Simulation summary

crystal & space group & system & method & remark & result \\
\hline
SrPd2Ge2 & I4/mmm & - & r2SCAN meta-GGA & - & bulk modulus 84 GPa \\
monoclinic GeSeS & P2$_{1}$/c & - & r2SCAN meta-GGA & - & electronic permittivity by r2SCAN 5.71 \\
CaLaYO4 & Pnma & (110) surface & r2SCAN meta-GGA & - & surface energy 1.3 J/m² \\
K2ZnSiSe4 & I-42m & (110) surface & r2SCAN meta-GGA & may be polar & surface energy 1.0 J/m² \\
Pd2SbAs2P & P2/c & - & r2SCAN meta-GGA & - & volume 21 Å³ per atom \\
orthorhombic PoO(TeO$_{3}$) & Pca2$_{1}$ & - & r2SCAN+rVV10 & - & shear modulus 28 GPa; Young's modulus 72 GPa \\
tetragonal SrLaPSe & P4/mmm & - & the study of doping limits (r2SCAN, against HSE06's band edges) & - & p-type doping limit above the valence-band top 0.12 eV; n-type doping limit below the conduction-band bottom -0.54 eV \\
monoclinic Al$_{3}$H$_{4}$F$_{5}$ & C2/c & (010) face & r2SCAN meta-GGA & - & surface energy 0.7 J/m² \\
cubic HfTe$_{3}$O$_{8}$ & Ia-3 & - & r2SCAN meta-GGA & - & formation energy -1.8 eV per atom \\
rhombohedral Sb$_{2}$TeSe$_{2}$ & R3m & - & G0W0 with spin-orbit coupling & - & theoretical band gap 0.3 eV \\
Mg2AlO2(BO3) & Pbam & ion: Mn2+ & a hybrid's calculation of manganese's light (HSE06 ΔSCF on r2SCAN+U's structure, scaled to measurement) & - & energy of Mn²⁺'s emission 1.46 eV \\
monoclinic Ni$_{5}$Si$_{4}$ & P2$_{1}$/m & (001) face, spin polarisation off & r2SCAN meta-GGA & - & work function 4.7 eV \\